{"compound": "In6NP5", "space_group": "P3m1, trigonal", "system": "point defect Si(N), substituted fraction x = 1/4", "method": "LDA", "largest spin moment on one atom [μB]": 0.324}
{"compound": "TaW2", "space_group": "I4/mmm, tetragonal", "system": "neutral point defect Ta(W), supercell size: 27 atoms", "method": "PBEsol", "density of states within about 0.4 eV of the Fermi level [states/eV per atom]": 0.496}
{"compound": "tetragonal CsAuI3", "method": "PET-MAD-S 1.6 (machine-learned potential)", "volume [Å³ per atom]": 41.6, "observed": "volume = 41.49 Å³/atom (297 K, diffraction)"}
{"compound": "Cd7ZnO8", "space_group": "P4/mmm, tetragonal", "system": "point defect Sb(Cd) (site 3 of 4), substituted fraction x = 1/14", "method": "SCAN", "density of states within about 0.4 eV of the Fermi level [states/eV per atom]": 0.056}
{"compound": "YSeO3F", "space_group": "P21/c, monoclinic", "system": "point defect P(O) (3-fold site), substituted fraction x = 1/12", "method": "LDA", "net spin moment of the cell [μB]": 1, "largest spin moment on one atom [μB]": 0.859}
{"compound": "Hf3TiN4", "space_group": "P4/mmm, tetragonal", "system": "point defect O(N) (next to 2 Hf and 4 Ti), substituted fraction x = 1/16", "method": "LDA", "density of states within about 0.4 eV of the Fermi level [states/eV per atom]": 0.354}
{"compound": "(110) NiMoO4 surface", "space_group": "Cmcm, orthorhombic", "system": "t_film = 9.4 Å", "method": "r2SCAN", "ionization potential [eV]": 5.28}
{"compound": "linzhiite (FeSi2)", "method": "LDA", "density of states within about 0.4 eV of the Fermi level [states/eV per atom]": 0.423}